First-principles data

* YSc3O6 [P21/m]: r2SCAN meta-GGA rate of change of the band gap with pressure -5.5 meV/GPa, calculated dE_g/d ln V 0.99 eV, calculated dE_g^dir/d ln V 0.99 eV, bulk modulus under hydrostatic loading 181 GPa
* Y3SbO7 [Cmcm]: r2SCAN meta-GGA rate of change of the band gap with pressure 31.9 meV/GPa, calculated dE_g/d ln V -5.41 eV, calculated dE_g^dir/d ln V -5.69 eV, bulk modulus under hydrostatic loading 169 GPa
* Y2Pd2O7 [Fd-3m]: r2SCAN meta-GGA rate of change of the band gap with pressure 11.4 meV/GPa, calculated dE_g/d ln V -2.28 eV, calculated dE_g^dir/d ln V -2.93 eV, bulk modulus under hydrostatic loading 200 GPa
* Cs2NaIrH6 [P-3m1]: r2SCAN meta-GGA rate of change of the band gap with pressure 363 meV/GPa, calculated dE_g/d ln V -4.45 eV, calculated dE_g^dir/d ln V -4.45 eV, bulk modulus under hydrostatic loading 12.2 GPa
* TaRhSn [F-43m]: r2SCAN meta-GGA rate of change of the band gap with pressure 5.4 meV/GPa, calculated dE_g/d ln V -0.98 eV, calculated dE_g^dir/d ln V -0.46 eV, bulk modulus under hydrostatic loading 181 GPa
* tin(IV) sulfide (SnS2) [Fd-3m]: r2SCAN meta-GGA rate of change of the band gap with pressure -32.6 meV/GPa, calculated dE_g/d ln V 1.45 eV, calculated dE_g^dir/d ln V 0.72 eV, bulk modulus under hydrostatic loading 44.5 GPa [lab value: SnS2 (berndtite, P-3m1): bulk modulus 29 GPa (single crystal, isothermal, linear P-V fit to 5 GPa, static compression)]
* zinc cadmium selenocyanate (CdZn(SeCN)4) [I-4]: r2SCAN meta-GGA rate of change of the band gap with pressure -114 meV/GPa, calculated dE_g/d ln V 0.83 eV, calculated dE_g^dir/d ln V 1.36 eV, bulk modulus under hydrostatic loading 7.3 GPa
* C4H6N4 [C2/c]: r2SCAN+rVV10 rate of change of the band gap with pressure 72.1 meV/GPa, calculated dE_g/d ln V -1.01 eV, calculated dE_g^dir/d ln V -1.05 eV, bulk modulus under hydrostatic loading 14.0 GPa
* NiCr2V3(PO4)6 [P1]: r2SCAN+U rate of change of the band gap with pressure -6.7 meV/GPa, calculated dE_g/d ln V 1.05 eV, calculated dE_g^dir/d ln V 1.07 eV, logarithmic volume derivative of the magnetic moment 0.29, bulk modulus under hydrostatic loading 156 GPa
* CePO4 [P21/c]: r2SCAN+U rate of change of the band gap with pressure -5.5 meV/GPa, calculated dE_g/d ln V 0.64 eV, calculated dE_g^dir/d ln V 0.66 eV, logarithmic volume derivative of the magnetic moment 0.05, bulk modulus under hydrostatic loading 117 GPa [lab value: bulk modulus 121 GPa (polycrystal)]
* Ba2NbMoO6 [Fm-3m]: r2SCAN+U rate of change of the band gap with pressure -28.7 meV/GPa, calculated dE_g/d ln V 4.78 eV, calculated dE_g^dir/d ln V 3.76 eV, logarithmic volume derivative of the magnetic moment 0.34, bulk modulus under hydrostatic loading 166 GPa
* Pr2ThS5 [Pnma]: r2SCAN meta-GGA (remark: 4f levels left out) rate of change of the band gap with pressure -19.3 meV/GPa, calculated dE_g/d ln V 1.44 eV, calculated dE_g^dir/d ln V 1.44 eV, bulk modulus under hydrostatic loading 74.3 GPa
* BaLaAgTe3 [Cmcm]: r2SCAN+rVV10 rate of change of the band gap with pressure -52.4 meV/GPa, calculated dE_g/d ln V 1.92 eV, calculated dE_g^dir/d ln V 0.79 eV, bulk modulus under hydrostatic loading 36.6 GPa
* Na5Al(PO4)2F2 [P-3]: r2SCAN meta-GGA rate of change of the band gap with pressure 75.1 meV/GPa, calculated dE_g/d ln V -5.64 eV, calculated dE_g^dir/d ln V -5.64 eV, bulk modulus under hydrostatic loading 75.1 GPa
* CaCF [C2/m]: r2SCAN meta-GGA rate of change of the band gap with pressure -66.2 meV/GPa, calculated dE_g/d ln V 4.41 eV, calculated dE_g^dir/d ln V 3.18 eV, bulk modulus under hydrostatic loading 66.5 GPa
* CuScOSe [P4/nmm]: r2SCAN meta-GGA rate of change of the band gap with pressure 30.0 meV/GPa, calculated dE_g/d ln V -2.98 eV, calculated dE_g^dir/d ln V -4.69 eV, bulk modulus under hydrostatic loading 99.1 GPa
* Ba3Gd4O9 [R32]: r2SCAN meta-GGA rate of change of the band gap with pressure 10.4 meV/GPa, calculated dE_g/d ln V -1.11 eV, calculated dE_g^dir/d ln V -1.11 eV, logarithmic volume derivative of the magnetic moment 0.02, bulk modulus under hydrostatic loading 106 GPa
* RbLi6SbO6 [R-3m]: r2SCAN meta-GGA rate of change of the band gap with pressure 73.6 meV/GPa, calculated dE_g/d ln V -7.18 eV, calculated dE_g^dir/d ln V -7.18 eV, bulk modulus under hydrostatic loading 97.7 GPa
* Rb2NaScSb2 [Ibam]: r2SCAN+rVV10 rate of change of the band gap with pressure 13.6 meV/GPa, calculated dE_g/d ln V -0.29 eV, calculated dE_g^dir/d ln V -0.11 eV, bulk modulus under hydrostatic loading 21.6 GPa
* C14H16Ag2F6N6O8S2 [C2/m]: r2SCAN+rVV10 rate of change of the band gap with pressure -30.7 meV/GPa, calculated dE_g/d ln V 0.51 eV, calculated dE_g^dir/d ln V 0.43 eV, bulk modulus under hydrostatic loading 16.8 GPa
* Sc2TiVO6 [R3]: r2SCAN+U rate of change of the band gap with pressure -10.5 meV/GPa, calculated dE_g/d ln V 1.96 eV, calculated dE_g^dir/d ln V 1.92 eV, logarithmic volume derivative of the magnetic moment 0.27, bulk modulus under hydrostatic loading 186 GPa
* HoAl3C3 [P63/mmc]: r2SCAN meta-GGA (remark: 4f levels left out) rate of change of the band gap with pressure -10.4 meV/GPa, calculated dE_g/d ln V 1.77 eV, calculated dE_g^dir/d ln V 1.93 eV, bulk modulus under hydrostatic loading 170 GPa
* FeTiTe [F-43m]: r2SCAN meta-GGA rate of change of the band gap with pressure 2.6 meV/GPa, calculated dE_g/d ln V -0.41 eV, calculated dE_g^dir/d ln V -2.06 eV, bulk modulus under hydrostatic loading 157 GPa
* Sr2FeOsO6 [Fm-3m]: r2SCAN+U rate of change of the band gap with pressure -3.3 meV/GPa, calculated dE_g/d ln V 0.59 eV, calculated dE_g^dir/d ln V -0.36 eV, logarithmic volume derivative of the magnetic moment 0.14, bulk modulus under hydrostatic loading 178 GPa